DFT results

[PET-MAD-S 1.6 (machine-learned potential)] BaSnS2 in Pm, No. 6: cell volume per atom = 28.7 Å³/atom; vs measured: BaSnS2 (P21/c): volume 28.57 Å³/atom (diffraction)
[LDA] SrNiGe3 in I4mm, No. 107: cell volume per atom = 18.2 Å³/atom
[OFR2] Pt4Hg in R-3m, No. 166: cell volume per atom = 16.0 Å³/atom
[PET-OMAD-S (machine-learned potential)] BaCa4Cd in P4/mmm, No. 123, (001) biaxial strain, ε = +1.5%: cell volume per atom = 38.9 Å³/atom
[rVV10] PtSSe in C2/m, No. 12, (100) biaxial strain, ε = +1.2%: cell volume per atom = 22.4 Å³/atom
[PET-OMAD-S (machine-learned potential)] ZnAlBO4 in I-4, -1.6% biaxial strain in the (001) plane: cell volume per atom = 10.0 Å³/atom
[r2SCAN] LaRuRh2B in P4/mmm, No. 123: cell volume per atom = 15.4 Å³/atom
[SevenNet-0 (machine-learned potential)] Heusler MnRh2Ge: cell volume per atom = 14.1 Å³/atom
[PET-MAD-S 1.6 (machine-learned potential)] cadmium sulfide (CdS) in P42/mnm, No. 136: cell volume per atom = 26.5 Å³/atom; vs measured: CdS (F-43m): volume 24.81 Å³/atom (diffraction)
[PET-OMat-S (machine-learned potential)] zirconium disilicide (ZrSi2) in Cmcm, No. 63, P = 12 GPa: cell volume per atom = 15.5 Å³/atom; vs measured: ZrSi2 (Cmcm) at ambient pressure: volume 16.79 Å³/atom (diffraction)
[MACE-MPA-0 (machine-learned potential)] Ti3TaC in Pm-3m: cell volume per atom = 14.7 Å³/atom
[r2SCAN] Au6AgPd in Cmmm, No. 65: cell volume per atom = 17.1 Å³/atom